Calculated properties

[GGA-PBE] monoclinic Y2ScAlN4 in P2/m, no. 10: hole mass (harmonic mean over directions) = 0.347 m_e, shear modulus (Hill average) = 106.1 GPa, Young's modulus (Hill average) = 264.8 GPa, Poisson's ratio (Hill average) = 0.248, longitudinal speed of sound in a polycrystal = 7.875 km/s, transverse speed of sound in a polycrystal = 4.558 km/s
[r²SCAN] Co4Cu in Immm, (001) surface, 12.2 Å film: work function = 4.17 eV
[PBE+D3] α-Bi2O3, (100)-oriented surface, 10.8 Å thick film: ionization energy = 4.47 eV
[revPBE] ε-Ti2N in P42/mnm, (001) surface, 4.5 Å film: work function = 2.74 eV
[LDA] Fe in Fmmm, Ru substituting for Fe, under -1.2% of biaxial strain in the (110) plane, 1 in 32: density of states within about 0.4 eV of the Fermi level = 1.398 states/eV per atom, spin polarisation near the Fermi level = -0.60 %, net spin moment of the cell = 0.417 μB, largest spin moment on one atom = 1.424 μB
[EAM (force field)] trigonal PtNiCuAl2 in P3m1, no. 156: lowest optical phonon at the zone centre (negative if imaginary) = 37.45 cm⁻¹
[HSE06@PBE] alpha-quartz GeO2 in P3_221, no. 154, (0001)-oriented surface, 11.3 Å thick film: electron affinity = 4.66 eV
[MACE-MPA-0 (machine-learned potential)] HgCd2S2Se in P3m1, (11-20) surface, 4.2 Å film: surface energy = 0.18 J/m2
[GGA-PBE] trigonal HfTaNb2N4 in P3m1, no. 156, (11-20)-oriented surface, 4.5 Å thick film: surface energy = 2.35 J/m2
[GGA-PBEsol] monoclinic Ga3Al2N5 in Cm, no. 8, point defect Cd_{Al} (site 1 of 2), 1/6 substitution: calculated widest gap near the Fermi level = 2.131 eV, calculated gap between filled and empty levels = 0.000 eV; vs lab value: Al0.4Ga0.6N (alloy, wurtzite, P63mc): band gap 4.22 eV (film, 295 K, optical transmission)
[LDA] orthorhombic Al4PAs3 in Pmm2, no. 25, point defect S_{P}, -2.4% biaxial strain in the (001) plane, 1/4 doping (remark: doubtful): net spin moment of the cell = 0.000 μB, largest spin moment on one atom = 0.000 μB
[PET-OMAD-S (machine-learned potential)] PtAu in P-6m2, (11-20) surface, 6.9 Å film: surface energy = 1.61 J/m2
[LDA] L10 FePt in P4/mmm, (110) surface, 9.5 Å film (remark: doubtful): spin polarisation near the Fermi level = -45.99 %
[r²SCAN] wurtzite HgSe in P63mc: calculated band gap = 0.00 eV; vs lab value: HgSe (F-43m): band gap 0.0 eV (zero-gap material)
[CHGNet 0.3.0 (machine-learned potential)] MgCoF4 in Cmmm, (010) surface, 6.6 Å film: surface energy = 0.41 J/m2
[GGA-PBE] trigonal Mg3SnSi2N6 in P31m, no. 157: shear modulus (Hill average) = 75.88 GPa, Young's modulus (Hill average) = 192.7 GPa, highest zone-centre vibration of the computed cell = 985.0 cm⁻¹, energy of mixing from MgSnN2 and MgSiN2 in the P3m1 structure = -41.38 meV/atom, Poisson's ratio (Hill average) = 0.270, longitudinal speed of sound in a polycrystal = 7.926 km/s
[PET-OMat-S (machine-learned potential)] hexagonal ReB2, point defect Al_{B}, 1/16 substitution: substitution energy = 3.30 eV
[GGA-PBEsol] rhombohedral GeSe: volume = 21.8 Å³/atom; vs lab value: GeSe (Pnma): volume 22.91 Å³/atom (diffraction)
[PET-MAD-S 1.6 (machine-learned potential)] HfZrCu in I4mm: elastic constant C44 = 69.52 GPa, Poisson's ratio (Hill average) = 0.305, longitudinal speed of sound in a polycrystal = 4.107 km/s, transverse speed of sound in a polycrystal = 2.177 km/s, elastic Debye temperature = 272.0 K
[PBE0] NbO2 in I41/a (remark: doubtful): calculated widest gap near the Fermi level = 2.006 eV; vs lab value: NbO2 (distorted rutile (tetragonal), I41/a): band gap 0.76 eV (film, 300 K, spectroscopic ellipsometry and absorption spectroscopy)
[GGA-PBEsol] zinc blende InP, (110)-oriented surface, 16.6 Å thick film: ionization energy = 5.18 eV; vs lab value: ionisation energy 5.69 eV ((110) face, photothreshold)
[r²SCAN] PbMg5TeSSe4 in Cm (remark: doubtful: the cell and its end members may not have kept one structure): energy of mixing from PbMg5S2Se4 and PbMg5Te2Se4 in the Cm structure = 19.79 meV/atom
[r²SCAN] orthorhombic HfTiNbN3 in Imm2, no. 44, point defect V_{N}⁰ (site 2 of 3), 30-site supercell: density of states within about 0.4 eV of the Fermi level = 0.397 states/eV per atom
[PBE+D3(BJ)] hexagonal VSSe in P6_3mc, no. 186, freestanding sheet, number of layers: 2: mean distance to the nearest neighbour = 2.380 Å, height between the outermost atoms = 9.003 Å, mean spacing of the layers = 5.939 Å